First-principles data

Compound & Space group & System & Theory & Result & measured \\
\hline
hafnium platinum sulfide (HfPtS₄) & P2/m & - & PBE+D3(BJ) & lattice constant a 5.633 Å; lattice constant b 3.590 Å; lattice constant c 5.862 Å; density 7.035 g/cm³; mean distance to the nearest neighbour 2.441 Å; β of the conventional cell 92.28 ° & - \\
Pb₃Hg₃S₂Se₄ & P4mm & - & r2SCAN meta-GGA & lattice constant a 4.223 Å; lattice constant c 17.42 Å; density 8.572 g/cm³; mean distance to the nearest neighbour 2.803 Å & - \\
lanthanum zirconate (La₂Zr₂O₇) & Fd3̄m & - & DFT (PBEsol) & lattice constant a 10.74 Å; density 6.139 g/cm³; mean distance to the nearest neighbour 2.159 Å; shortest distance from O to its first shell of neighbours 2.097 Å; longest distance from O to its first shell of neighbours 2.325 Å & a = 10.807 Å (polycrystal, X-ray diffraction), density = 5940 kg/m³, or 5.94 g/cm³ \\
intermetallic Ru₅Pt₃ & Pmm2 & under uniaxial strain of +2% in the [100] direction & DFT (PBE) & lattice constant a 2.810 Å; lattice constant b 4.357 Å; lattice constant c 9.537 Å; density 15.51 g/cm³; mean distance to the nearest neighbour 2.684 Å; shortest distance from Pt to its first shell of neighbours 2.678 Å & - \\
alpha-molybdenum disilicide & - & under 8 GPa & DFT (PBEsol) & lattice constant a 3.150 Å; lattice constant c 7.743 Å; density 6.574 g/cm³; mean distance to the nearest neighbour 2.565 Å; shortest distance from Mo to its first shell of neighbours 2.570 Å; longest distance from Mo to its first shell of neighbours 2.590 Å & MoSi2 (MoSi2 type, I4/mmm) at ambient pressure: a = 3.203, c = 7.887 Å; MoSi2 (tetragonal, I4/mmm) at ambient pressure: density = 6.24 g/cm³ (theoretical density) \\
intermetallic PtCu₃Al₈ & C222 & -2% (100) biaxial strain & DFT (PBEsol) & lattice constant a 4.993 Å; lattice constant b 8.312 Å; lattice constant c 8.421 Å; density 5.717 g/cm³; mean distance to the nearest neighbour 2.524 Å; shortest distance from Cu to its first shell of neighbours 2.497 Å & - \\
CoNiGeSi & P2₁/m & -3% (001) biaxial strain & DFT (PBEsol) & lattice constant a 5.035 Å; lattice constant b 3.141 Å; lattice constant c 6.045 Å; density 7.586 g/cm³; mean distance to the nearest neighbour 2.262 Å; shortest distance from Ge to its first shell of neighbours 2.319 Å & - \\
diamond-cubic germanium & Fd3̄m & - & DFT (PBE) & lattice constant a 5.766 Å; density 5.032 g/cm³; mean distance to the nearest neighbour 2.497 Å & a = 5.66 Å, density = 5.32 g/cm³ (α) \\
rhombohedral antimony & R3̄m & under uniaxial strain of +1.2% in the [0001] direction & DFT (PBE) & lattice constant a 4.358 Å; density 6.364 g/cm³; mean distance to the nearest neighbour 2.943 Å; shortest distance from Sb to its first shell of neighbours 2.943 Å; longest distance from Sb to its first shell of neighbours 2.943 Å; mean transverse strain -0.230 % & unstrained Sb (rhombohedral, R-3m): a = 4.307, c = 11.273 Å (hexagonal axes); unstrained Sb (trigonal, R-3m): density = 6.62 g/cm³ (293 K) \\
strontium hafnium chromium oxide (Sr₃HfCr₂O₉) & C2/m & - & PBE+U & lattice constant a 7.887 Å; lattice constant b 7.944 Å; lattice constant c 12.53 Å; β of the conventional cell 108.2 ° & - \\
titanium niobium vanadium nitride (Ti₂NbVN₄) & C2/m & +0.8% (100) biaxial strain & r2SCAN meta-GGA & lattice constant a 9.965 Å; lattice constant b 3.030 Å; lattice constant c 5.249 Å; density 6.293 g/cm³; mean distance to the nearest neighbour 2.075 Å; shortest distance from Nb to its first shell of neighbours 2.148 Å & - \\
B2 YRh & Pm-3m & - & DFT (PBE) & lattice constant a 3.434 Å; density 7.865 g/cm³; mean distance to the nearest neighbour 2.974 Å; shortest distance from Y to its first shell of neighbours 2.974 Å; longest distance from Y to its first shell of neighbours 2.974 Å & a = 3.409 Å \\
niobium zirconium oxide (NbZr₂O₆) & I4/mmm & +2.4% (110) biaxial strain & DFT (PBEsol) & lattice constant a 3.586 Å; lattice constant c 15.36 Å; density 6.248 g/cm³; mean distance to the nearest neighbour 2.195 Å; shortest distance from Zr to its first shell of neighbours 2.212 Å; longest distance from Zr to its first shell of neighbours 2.217 Å & - \\
WMo₃S₇Te & P3m1 & +2% (0001) biaxial strain & PBE+D3(BJ) & lattice constant a 3.253 Å; lattice constant c 24.44 Å; density 6.108 g/cm³; mean distance to the nearest neighbour 2.445 Å; shortest distance from Te to its first shell of neighbours 2.702 Å; longest distance from Te to its first shell of neighbours 2.702 Å & - \\
La2Ir2Ga3Sb3 & Cm & +1% biaxial strain in the (001) plane & DFT (PBE) & lattice constant a 11.76 Å; lattice constant b 4.691 Å; lattice constant c 9.290 Å; density 8.732 g/cm³; mean distance to the nearest neighbour 2.666 Å; shortest distance from Ir to its first shell of neighbours 2.440 Å & - \\
thulium cobalt aluminum germanide (Tm₂CoAl₂Ge₄) & Cmce & - & DFT (PBE) & lattice constant a 5.726 Å; lattice constant b 14.72 Å; lattice constant c 7.566 Å & - \\